Computed values

CaWO4 (R-3m)
functional: r2SCAN
heat of formation: -2.6 eV per atom
experiment: CaWO4 (I41/a): formation enthalpy = -1645.2 kJ/mol (single crystal, 298 K)

KNiGaF6 (P312)
functional: SCAN0
photon energy at which the absorption coefficient reaches 10 μm⁻¹: 11.53 eV
spectral reflectance at 589 nm: 1.910 %
n at 589 nm: 1.321
589 nm extinction coefficient: 0.000
n at 193 nm: 1.354
193 nm extinction coefficient: 0.000

orthorhombic Ir₇Pt (Fmm2), -3% uniaxial strain along [001]
functional: r2SCAN
lattice parameter a: 5.513 Å
lattice constant b: 9.031 Å
c: 9.190 Å
ρ: 22.36 g/cm3
average nearest-neighbor distance ⟨dNN⟩: 2.673 Å
shortest Pt nearest-neighbour distance: 2.678 Å

orthorhombic InB₃AsSb₃ (Pmm2)
functional: r2SCAN
ρ: 5.578 g/cm3
average nearest-neighbor distance ⟨dNN⟩: 2.314 Å
lattice parameter a: 3.481 Å
lattice constant b: 3.521 Å
c: 14.27 Å
mean B-site bond distance (CN = 4): 2.196 Å

LaNi4Ag (F-43m)
functional: LDA
electronic density of states near the Fermi level (within about 0.2 eV): 1.026 states/eV per atom

CsNbO3 (P4mm)
functional: r2SCAN
average volume per atom: 18 A^3/atom
experiment: CsNbO3 (P21/c): volume = 18.67 Å³/atom (diffraction)

K4Li2AlGaP4 (I222)
functional: mTASK
calculated bandgap energy: 3.1 eV

inverse Heusler Mn₂CoGe, +3.6% uniaxial strain along [110]
functional: vdW-DF-cx
remark: doubtful
electronic density of states near the Fermi level (within about 0.2 eV): 0.812 states/eV per atom
⟨vF⟩: 1.252 10⁵ m/s
electron spin polarization in an energy window around EF: 92.12 %
largest on-site spin moment: 2.689 Bohr magnetons

orthorhombic HfRhGe (Pnma)
functional: PET-OMAD-S (machine-learned potential)
K0: 168 GPa

Rb2K2ZnBi2 (R-3m), on the lattice of Cs2K2ZnBi2
functional: PET-OMat-S (machine-learned potential)
Voigt–Reuss–Hill shear modulus: 4.91 GPa
polycrystalline Young's modulus (Hill): 12.24 GPa
elastic modulus C11: 15.49 GPa
elastic modulus C12: 4.51 GPa
elastic modulus C13: 2.69 GPa
elastic modulus C33: 22.19 GPa

tetragonal DyGaH₄F₂ (I4/mmm)
functional: PBEsol+SOC
magnetic moment per atom: 0.6 Bohr magnetons per atom

tetragonal Ti₄NiAg (P4/mmm)
functional: PBEsol
heat of formation: -0.2 eV per atom